crystal, symmetry, functional, mean atomic volume [Å³/atom], expt.
Au2In3, No. 194, r²SCAN, 23.3, -
MgCdZn2Te4, No. 8, PET-OMat-S+D3(BJ) (machine-learned potential), 31.0, -
YScGe4, P2/c, HSE06, 20.7, -
AsP5Te6, No. 8, r²SCAN+D3(BJ), 24.3, -
HgP2, Cm, r²SCAN, 23.8, -
Cu4Pd3In3Sn2, No. 8, PBEsol, 18.4, -
CoPSe, Pca21, r²SCAN+rVV10, 14.4, -
Ba2Ca2Sn2AsP3, Cm, r²SCAN, 29.1, -
Sr2ZnO2I2, I4/mmm, MACE-MPA-0+D3(BJ) (machine-learned potential), 22.9, -
Au4Cu4Ge, I4/mmm, r²SCAN, 15.0, -
TaAlCo3Cu, No. 160, EAM (force field), 13.2, -
Fe4Co3PtNi2, No. 38, PBEsol, 11.2, -
Hf3TiSe8, No. 1, HSE06, 22.0, -
KHBr2, No. 140, r²SCAN, 27.7, -
BaSr2Zn, P4mm, PBEsol, 41.3, -
Y2HfP3, No. 139, PBEsol, 20.2, -
WAs2, No. 36, PBEsol, 16.8, -
W2Mo3, No. 139, PBEsol, 15.5, -
Li8Be4SnGe3, No. 215, LDA, 12.3, -
CePt4In, No. 216, r²SCAN, 18.4, -
Mg6Pd2Cu, P-3m1, r²SCAN, 17.4, -
Rh5CoAl4, No. 123, PET-OMat-S (machine-learned potential), 13.4, -
Ti3FeN, Cmcm, PBEsol, 12.3, -
CuSe2, No. 194, PBEsol, 20.1, CuSe2 (Pnnm): volume 19.43 Å³/atom (diffraction)